Calculated properties

r2SCAN meta-GGA predicts that Co4Rh(110) surface (I4/mmm) (7.2 Å film) has a calculated bandgap energy of 0.00 eV. HSE06 hybrid DFT gives CsLiTeBr4Cl2 (C2) a calculated bandgap energy of 3.42 eV. HISS gives the (0001) surface of Zr3NO (R-3) (5.2 Å film) a calculated bandgap energy of 0.00 eV. HSE06 hybrid DFT predicts that SrNi4Ga2 (I4/mcm) has a calculated bandgap energy of 0.00 eV. rVV10 predicts that a nanosheet of S3SeSnTi (Cm) (2 layers) has a calculated bandgap energy of 0.00 eV. SCAN0 predicts that Bi2Cu2HfO4Se2 (I4/mmm) has a calculated bandgap energy of 2.15 eV. HSE06 hybrid DFT gives RhTa (P4/mmm) a calculated bandgap energy of 0.00 eV. Measurements on RhTa (phase not stated) find a band gap of 0 eV (a metal, no gap). HSE06 hybrid DFT gives Mg3PdZn(001) surface (C2/m) (11.3 Å film) a calculated bandgap energy of 0.00 eV. r²SCAN+D3(BJ) predicts that Sc3ZnO (Pm-3m) has a calculated bandgap energy of 0.00 eV. HSE06 hybrid DFT predicts that RhY6Zn5 (Cmmm) has a calculated bandgap energy of 0.00 eV. HSE12s gives body-centered tetragonal Ga a calculated bandgap energy of 0.00 eV. Experiment gives Ga (phase not stated) a band gap of 0 eV (a metal, no gap). rVV10 predicts that ordered InSe0.25S1.75 (Cm) has a calculated bandgap energy of 0.20 eV. HSE06 hybrid DFT gives Co5Pd (P-3m1) a calculated bandgap energy of 0.00 eV. HSE06 hybrid DFT gives CrO4U (P21/c) a calculated bandgap energy of 3.24 eV. HSE06 hybrid DFT predicts that the (100) surface of Sr2ZnNAs (P21/m) (13.0 Å film) has a calculated bandgap energy of 1.03 eV. MGGAC predicts that InIr2Nb2(101) surface (P4/mbm) (9.6 Å film) has a calculated bandgap energy of 0.00 eV. HSE06 hybrid DFT gives the (100) surface of InAsO4 (I41/amd) (10.3 Å film) a calculated bandgap energy of 3.64 eV. r²SCAN0 gives CsRb2Au3Sb2 (C2/m) a calculated bandgap energy of 2.26 eV. HSE06 hybrid DFT gives AgSe2Y(001) surface (P-421m) (4.3 Å film) a calculated bandgap energy of 3.24 eV. HSE06 hybrid DFT predicts that Cl6HgRbTl (P312) has a calculated bandgap energy of 3.31 eV. HSE06 hybrid DFT gives the (010) surface of RbO2 (C2/c) (6.8 Å film) a calculated bandgap energy of 0.00 eV. r2SCAN meta-GGA gives Rh4PdGa5 (P4/mmm) a calculated bandgap energy of 0.00 eV. DFT-LDA predicts that SnTaNbO6 (Cm) has a calculated bandgap energy of 2.22 eV. GGA-PBEsol gives AlInTe3(010) surface (P21/c) (8.1 Å film) a calculated bandgap energy of 1.17 eV. HSE06 hybrid DFT predicts that the (001) surface of Pd4Te (P-421c) (14.4 Å film) has a calculated bandgap energy of 0.00 eV. r2SCAN meta-GGA gives Rh2Sr(10-10) surface (P63/mmc) (14.0 Å film) a calculated bandgap energy of 0.00 eV. As measured, bulk Rh2Sr (Fd-3m) has a band gap of 0 eV (a metal, no gap). r2SCAN meta-GGA gives AsFr3 (P63/mmc) a calculated bandgap energy of 0.00 eV. PBE0-1/3 predicts that Al2S3 (Cm) has a calculated bandgap energy of 4.36 eV. Experiment gives Al2S3 (P61) a band gap of 4.1 eV. HISS+SOC gives IrPt (P4/nmm) a calculated bandgap energy of 0.00 eV. HSE06 hybrid DFT gives GeMoSi (Fmm2) a calculated bandgap energy of 0.00 eV. HSE12s gives ordered Zr0.75Ti0.25Te2 (R-3m) a calculated bandgap energy of 0.00 eV. HSE06 hybrid DFT gives the (11-20) surface of Cs5CuSb2 (R-3m) (9.5 Å film) a calculated bandgap energy of 0.50 eV.